Simulation summary

When MgTiAgTl in F-43m (on the lattice of MgHfAgTl) is calculated with DFT (r2SCAN), the magnetization M is 0.3 Bohr magnetons per atom.
We ran DFT (r2SCAN) on barium zirconium ruthenium oxide (Ba₂ZrRuO₆) in #225 ((001) biaxial strain, ε = -3%) and found that its magnetization M is 0.2 Bohr magnetons per atom.
We ran PBEsol+U on the Gd-Pt-Hg-Mg compound GdPtHgMg in #216 (under 1.5 GPa) and found that its magnetization M is 1.8 Bohr magnetons per atom.
When CuFeSe2 in R-3m (started as C2/m) is calculated with DFT (r2SCAN), the magnetization M is 0.8 Bohr magnetons per atom.
When the Nb-Ru-Co-Ni compound NbRuCoNi in #47 is calculated with DFT (PBEsol), the magnetization M is 0.2 Bohr magnetons per atom.
We ran PBE+rVV10L on Hf₃VCN₃ in #38 and found that its magnetization M is 0.1 Bohr magnetons per atom.
We ran PW91 on BaNi₂As₂O₈ in #148 and found that its magnetization M is 0.0 Bohr magnetons per atom.
Experimentally, MnPd2Sb (Fm-3m) has a net moment of 1.1 μB/atom. When manganese palladium antimonide (MnPd₂Sb) in #123 (FM) is calculated with PW91, the magnetization M is 1.0 Bohr magnetons per atom.
We ran DFT-LDA on ordered Ta₀.₅Nb₀.₅Mn₂ in #216 (remark: doubtful) and found that its magnetization M is 0.0 Bohr magnetons per atom.
As measured, SrRuO3 (GdFeO3-type orthorhombic perovskite, Pnma) has a saturation moment per atom of 0.32 μB (approximate). When tetragonal perovskite SRO in #140 is calculated with rVV10, the magnetization M is 0.4 Bohr magnetons per atom.
We ran PBE+U on lead titanium chromium oxide (Pb₂TiCrO₆) in #123 and found that its magnetization M is 0.2 Bohr magnetons per atom.
When cobalt aluminide (CoAl) in #166 is calculated with DFT (PBE), the magnetization M is 0.4 Bohr magnetons per atom.
As measured, unstrained Fe0.5Ni0.5 (alloy, Fm-3m) has a saturation moment per atom of 1.69 μB (experimental value quoted from Swartzendruber et al.). We ran DFT (PBE) on the Ni-Fe compound NiFe in #166 ((0001) biaxial strain, ε = +1%) and found that its magnetization M is 1.6 Bohr magnetons per atom.
We ran AM05 on the Co-Ni-Fe compound CoNi₂Fe₂ in #160 and found that its magnetization M is 1.6 Bohr magnetons per atom.
Experimentally, MnFeCoAl (F-43m) has a saturation moment per atom of 0.775 μB (5 K, SQUID magnetometry). We ran DFT (PBE) on the Mn-Fe-Co-Al compound MnFeCoAl in #216 and found that its magnetization M is 0.8 Bohr magnetons per atom.
We ran DFT (PBE) on barium ruthenium tin oxide (Ba₂RuSnO₆) in #139 (in the unit cell of Sr₂RuSnO₆) and found that its magnetization M is 0.2 Bohr magnetons per atom.
When the Fe-Co-Mn compound Fe₂CoMn in #123 (in the unit cell of Fe₂CoPd) is calculated with WC, the magnetization M is 2.3 Bohr magnetons per atom.
We ran hybrid DFT (HSE06) on strontium titanium manganese oxide (Sr₂TiMnO₆) in #123 (remark: not the ground state) and found that its magnetization M is 0.3 Bohr magnetons per atom.
When a nanosheet of chromium oxybromide (CrOBr) (in-plane ε_xx = ε_yy = +1.5%) is calculated with PBE+U, the magnetization M is 1.0 Bohr magnetons per atom.
We ran DFT (r2SCAN) on NaVOH₃ in #2 (in the unit cell of NaNbOH₃) and found that its magnetization M is 0.2 Bohr magnetons per atom.
We ran DFT (r2SCAN) on sodium silver vanadium fluoride (NaAg₂VF₆) in #14 and found that its magnetization M is 0.2 Bohr magnetons per atom.
When TaVSe5 in I4mm is calculated with DFT (PBE), the magnetization M is 0.0 Bohr magnetons per atom.
We ran DFT (PBEsol) on Co₃GeSnS₂ in #166 (-1.5% biaxial strain parallel to (0001), zero out-of-plane strain) and found that its magnetization M is 0.0 Bohr magnetons per atom.
We ran PBEsol+U on goethite (HFeO₂) in #62 ((010) biaxial strain, ε = +3%) and found that its magnetization M is 0.0 Bohr magnetons per atom.
When tungsten cobalt boride (W₂Co₂₁B₆) in #225 is calculated with DFT (PBE), the magnetization M is 0.6 Bohr magnetons per atom.
We ran DFT (PBE) on TaCo2 in Fd-3m (on the lattice of HfCo2) and found that its magnetization M is 0.3 Bohr magnetons per atom.
Experimentally, LuCo4B (P6/mmm) has a saturation moment per atom of 0.357 μB. When lutetium cobalt boride (LuCo₄B) in #191 (FM) is calculated with r²SCAN+rVV10, the magnetization M is 0.7 Bohr magnetons per atom.
When lithium zinc manganese oxide (Li₂ZnMnO₄) in #187 is calculated with DFT (r2SCAN), the magnetization M is 0.4 Bohr magnetons per atom.
We ran DFT (PBE) on a nanosheet of manganese phosphorus triselenide (MnPSe₃) (in the unit cell of MnPS₃) and found that its magnetization M is 0.9 Bohr magnetons per atom.
We ran PBE+U on barium calcium manganese fluoride (BaCaMnF₆) in #41 and found that its magnetization M is 0.0 Bohr magnetons per atom.
We ran DFT (r2SCAN) on nickel orthotellurate (Ni₃TeO₆) in #146 (remark: not the ground state) and found that its magnetization M is 0.6 Bohr magnetons per atom.
In experiments on Fe (Im-3m), the saturation moment per atom is 2.2 μB (bcc). We ran DFT (PBEsol) on alpha-iron and found that its magnetization M is 2.1 Bohr magnetons per atom.